Computed values

We ran DFT (LDA) on InAgO (space group P4/mmm) and found that its formation energy is -0.39 eV/atom.
When sodium iron titanium fluoride (NaFeTiF6) (space group P321) is calculated with PBE+U, the formation energy is -3.14 eV/atom.
We ran PBE+D3(BJ) on lanthanum lutetium aluminum oxide (LaLuAl2O6) (space group P-3m1) (remark: doubtful: it includes the strain energy of another functional's geometry) and found that its formation energy is -3.21 eV/atom.
When C14 Zn2Mg is calculated with DFT (PBEsol), the formation energy is -0.14 eV/atom. In experiments on it, the formation enthalpy is -32.7 kJ/mol (298 K, tin solution calorimetry).
We ran DFT (PBE) on PtAgCu4 intermetallic (space group Cm) and found that its formation energy is -0.01 eV/atom.
When ScTi6W intermetallic (space group P-6m2) is calculated with r2SCAN+rVV10 (remark: doubtful: it includes the strain energy of another functional's geometry), the formation energy is 0.13 eV/atom.
We ran DFT (LDA) on Ge3SSe2 (space group Immm) (remark: doubtful: it includes the strain energy of another functional's geometry) and found that its formation energy is -0.27 eV/atom.
When sodium nickel aluminum fluoride (Na2NiAlF7) (space group Imma) is calculated with DFT (r2SCAN) (remark: doubtful: it includes the strain energy of another functional's geometry), the formation energy is -3.14 eV/atom.
When cubic perovskite AlBiO3 is calculated with DFT (LDA), the formation energy is -2.50 eV/atom.
When Fe4Li4PAs3 (space group Amm2) is calculated with MACE-MPA-0 (machine-learned potential), the formation energy is -0.50 eV/atom.
When zinc-blende magnesium selenide is calculated with vdW-DF-cx, the formation energy is -1.29 eV/atom. Experiment gives MgSe (phase not stated) a formation enthalpy of -65.2 kcal/mol, or -1.41 eV/atom (298 K).
When SnSiSe4 (space group I-4) is calculated with DFT (r2SCAN), the formation energy is -0.46 eV/atom.
When Mo2S3Te (space group P3m1) is calculated with rev-vdW-DF2, the formation energy is -0.79 eV/atom.
When cobalt platinum nickel silicide (CoPtNi2Si4) (space group Pm) is calculated with DFT (PBEsol), the formation energy is -0.63 eV/atom.
When yttrium scandium nitride (Y3Sc4N7) (space group R3m) is calculated with DFT (PBE), the formation energy is -1.79 eV/atom.
When zinc-blende magnesium sulfide is calculated with AM05, the formation energy is -1.33 eV/atom. Experimentally, MgS (Fm-3m) has a formation enthalpy of -347 kJ/mol (298 K).
When CuCoGeSi (space group Pm) is calculated with DFT (PBEsol), the formation energy is -0.22 eV/atom.
We ran DFT (PBE) on niobium vanadium silicide (NbVSi2) (space group Pmmm) and found that its formation energy is -0.30 eV/atom.
We ran PET-OMat-S (machine-learned potential) on In8N7As (space group Fmm2) and found that its formation energy is 0.08 eV/atom.
When lead titanium zirconium oxide (Pb2TiZrO6) (space group Fm-3m) is calculated with r2SCAN+rVV10, the formation energy is -2.66 eV/atom.
We ran PBE+D3(BJ) on niobium tin selenide (NbSn2Se6) (space group C2/m) and found that its formation energy is -0.47 eV/atom.
We ran DFT (r2SCAN) on Al3In3P2Sb4 (space group P3m1) and found that its formation energy is -0.30 eV/atom.
When cubic perovskite yttrium orthoaluminate is calculated with DFT (PBE), the formation energy is -3.20 eV/atom. Experiment gives YAlO3 (perovskite, Pnma) a formation enthalpy of -1813.4 kJ/mol (298 K).
When magnesium copper chromium fluoride (MgCu2CrF7) (space group Imma) is calculated with PBE+U, the formation energy is -2.55 eV/atom.
When PbGe2Se3 (space group P-3m1) is calculated with DFT (PBE), the formation energy is -0.31 eV/atom.
We ran r2SCAN+rVV10 on SnPb2SeTe2 (space group P3m1) (remark: doubtful: it includes the strain energy of another functional's geometry) and found that its formation energy is -0.48 eV/atom.
We ran r2SCAN+rVV10 on Ba2BiTaO6 (space group Pmm2) (remark: doubtful: it includes the strain energy of another functional's geometry) and found that its formation energy is -2.73 eV/atom.
When ruthenium tin silicide (Ru4SnSi3) (space group R3) is calculated with RPBE, the formation energy is -0.36 eV/atom.
We ran rev-vdW-DF2 on InAuSTe (space group I212121) and found that its formation energy is -0.20 eV/atom.
When Mg2Ni intermetallic (space group I4/mcm) is calculated with LAK (remark: doubtful: it includes the strain energy of another functional's geometry), the formation energy is -0.07 eV/atom. In experiments on Mg2Ni (P6222), the formation enthalpy is -36.3 kJ/mol (calorimetry).
When Mo5Co3Pt2 intermetallic (space group P4/mmm) is calculated with rev-vdW-DF2 (remark: doubtful: it includes the strain energy of another functional's geometry), the formation energy is -0.12 eV/atom.
When zirconium titanium silicide (ZrTi3Si4) (space group P21/m) is calculated with DFT (PBE) (remark: doubtful: it includes the strain energy of another functional's geometry), the formation energy is -0.79 eV/atom.